## hexagonal close-packed iridium, neutral native Ir interstitial (Ir_i), 36-atom cell
PBEsol results
largest displacement of a host atom: 1.103 Å

## Ta3Mo2 (010) [Fmmm, no. 69], 9.2 Å film
r²SCAN+rVV10 results
vacuum work function: 4.9 eV

## H4PF [P63mc, no. 186], neutral missing H atom (V_H) (next to 1 P), 36-atom cell
HSE06@PBE results
remark: doubtful
calculated widest band gap in the vicinity of the Fermi level: 3.279 eV

## SnGe4Si [P1, no. 1], As at the Sn position (As_Sn), 1 in 6
PBEsol results
remark: doubtful
substitution energy E_sub: 0.4 eV

## ordered Sn0.1Si0.9 [Cm, no. 8], neutral Sn antisite on the Si site (Sn_Si) (site 6 of 9), 30-atom cell, Si-rich
r2SCAN results
E_form: -0.3 eV

## Al3P2As (11-20) [P3m1, no. 156], 5.9 Å film
RPBE+D3 results
ionisation energy: 5.4 eV

## LaNi2Ge2 (100) [I4/mmm, no. 139], 8.3 Å film
PBEsol results
mean NN distance: 2.452 Å
slab thickness between the outermost nuclei: 6.598 Å
minimum atomic pair distance r_min: 2.317 Å

## rutile-type silicon dioxide
r²SCAN+rVV10 results
volume: 8 Å3/atom
experimental value: volume = 7.75 Å³/atom (diffraction)

## ordered InSb0.5P0.5 [P-4m2, no. 115]
revPBE+D3(BJ) results
B0: 53 GPa

## Sc2AlN3 (001) [Immm, no. 71], 9.2 Å film
PBE results
mean NN distance: 2.059 Å
slab thickness between the outermost nuclei: 7.450 Å
minimum atomic pair distance r_min: 1.964 Å

## PbCdSe2 (11-20) [R-3m, no. 166], 8.3 Å film
RPBE results
ionisation energy: 4.7 eV

## titanium ditelluride (TiTe2), Sb at the Ti position (Sb_Ti) in a sheet, 8.33% Sb
LDA results
average DOS within approximately ±0.4 eV of the Fermi level: 0.486 states/eV per atom

## MoSiC2 [P3m1], (11-20) surface, 9.4 Å film
vdW-DF results
vacuum work function: 4.5 eV

## In2Al3P2As3 [R3m, no. 160]
PBEsol results
remark: without LO-TO splitting
highest phonon wavenumber at q = 0 (without LO–TO splitting): 439 cm^-1

## Cu6In3AlGa2O12 [P-31m, no. 162]
PBE results
ΔE_mix vs. P-3m1 Cu2InGaO4 and P-3m1 Cu2InAlO4: -0.623 meV per atom

## TaAlB4 [Pmmm, no. 47], Pb at the Al position (Pb_Al), 1 in 4
PBE results
average DOS within approximately ±0.4 eV of the Fermi level: 0.245 states/eV per atom